First-principles data

We ran PW91 on CdI2-type palladium ditelluride (pressurized to 8 GPa) and found that its volume is 23 Å³ per atom. As measured, PdTe2 (P-3m1) at ambient pressure has a volume of 23.90 Å³/atom (113 K, diffraction).